Calculated properties

In the lab, unstrained AlLi (Fd-3m) shows a resistivity of 27 μΩ cm (295 K). With PBEsol, we obtain for beta-AlLi (#227) ((001) biaxial strain, ε = +1%) (remark: doubtful) an electron-phonon resistivity at 300 K of 32.7 uOhm cm. In the lab, CdS (sphalerite, F-43m) at ambient pressure shows a band gap of 2.42 eV (298 K). Calculations on cubic CdS (#216) (under 2 GPa) with SCAN yield a computed electronic band gap of 1.53 eV. When unstrained V (Im-3m) is measured, the volume is 13.86 Å³/atom (diffraction). With r2SCAN, we obtain for body-centered cubic V ((110) biaxial strain, ε = +0.75%) a mean atomic volume of 13.3 A^3/atom. In the lab, Al0.5In0.5N (alloy, wurtzite, P63mc) shows an optical gap of 2.56 eV (film, sputtered on sapphire, degenerate n-type 10^20-10^21 cm-3, Burstein-Moss shifted). With LDA, we obtain for InAlN2 (I-42d) a computed electronic band gap of 1.49 eV. With r2SCAN, we obtain for InSbNAs (#156) a density ρ of 5.971 g cm⁻³, a mean nearest-neighbour distance of 2.346 Å, a cell parameter a of 4.125 Å, a length of lattice vector c of 6.143 Å and a ⟨d_NN⟩ (Sb site, 3-fold coordination) of 2.397 Å. In the lab, MgH2O2 (P-3m1) shows a bulk modulus of 39.6 GPa (brucite). Calculations on brucite MgH2O2 with PBE+D3(BJ) yield a B_0 of 57 GPa. Calculations on KZnP (P-6m2) with SCAN yield a hole effective mass (harmonic mean over directions) of 0.256 m₀. With PET-OMAD-S (machine-learned potential), we obtain for rock-salt ScP (#225) (remark: without LO-TO splitting) a maximum zone-center phonon frequency (no LO-TO splitting) of 306 1/cm.